Calculated properties

vdW-DF-cx predicts that TiTaCo6 (P4/mmm) has a density of states within about 0.4 eV of the Fermi level of 1.165 states/eV per atom.

Experiment gives Si3N4 (P63/m) a volume of 10.39 Å³/atom (200 K, diffraction). PBE+D3(BJ) gives beta-Si3N4 (P63/m) a volume of 10 Å³/atom.

DFT (PBEsol) predicts that the Hg2SeTe(11-20) surface (P3m1, no. 156) (slab thickness = 6.6 Å) has an ionization potential of 5.3 eV.

DFT (PBE) predicts that SnGe (P3m1, no. 156) has a density of states within about 0.4 eV of the Fermi level of 0.147 states/eV per atom.

AM05 predicts that a neutral C vacancy (site 2 of 4) in NbSi3C4 (P3m1) (32-atom cell) has a density of states within about 0.4 eV of the Fermi level of 0.299 states/eV per atom.

DFT (PBEsol) gives the FeB-type titanium monosilicide(001) surface (slab thickness = 5.0 Å) a work function of 4.4 eV.

DFT (PBE) predicts that a neutral Mg vacancy (next to 3 S and 1 Se) in Mg2SSe (R3m) (32-atom cell, from the pure elements) has a formation energy of 5.6 eV.

SevenNet-l3i5 (machine-learned potential) predicts that a nanosheet of VSnS4 (C2/m, no. 12) (number of layers: 1) (remark: doubtful: it includes the strain energy of another functional's geometry) has a formation energy of -0.5 eV/atom.

DFT (PBE) gives the InGa3P4(11-20) surface (P3m1, no. 156) (slab thickness = 9.9 Å) a surface energy of 0.6 J/m2.

DFT (PBE) gives PtPdCu2 (C2/m, no. 12) a formation energy of -0.1 eV/atom.

DFT (r2SCAN) predicts that the Si2CGe(110) surface (I-42d, no. 122) (slab thickness = 5.3 Å) has a mean distance to the nearest neighbour of 1.970 Å, a distance between the film's outermost nuclei of 4.757 Å and a shortest distance between two atoms of 1.786 Å.

DFT (PBE) gives Sc4In2YGaN8 (Immm, no. 71) an energy of mixing from Sc2InYN4 and Sc2InGaN4 in the Cmmm structure of 13.59 meV/atom.

LAK gives the (110) surface of rock-salt MgSe (Fm-3m) (5.8 Å film) (remark: doubtful: it includes the strain energy of another functional's geometry) a surface energy of 0.9 J/m2.

DFT (PBEsol) gives the Ti4MoN5(100) surface (C2/m, no. 12) (slab thickness = 4.3 Å) a calculated band gap of 0.0 eV.

PW91 predicts that Ga substituting for Si (next to 4 C) in Si4C3Ge (Pm) (1 in 16) has a density of states within about 0.4 eV of the Fermi level of 0.075 states/eV per atom.

GFN1-xTB (tight binding) gives Al4AsP3 (P-43m) a volume of 21 Å³/atom.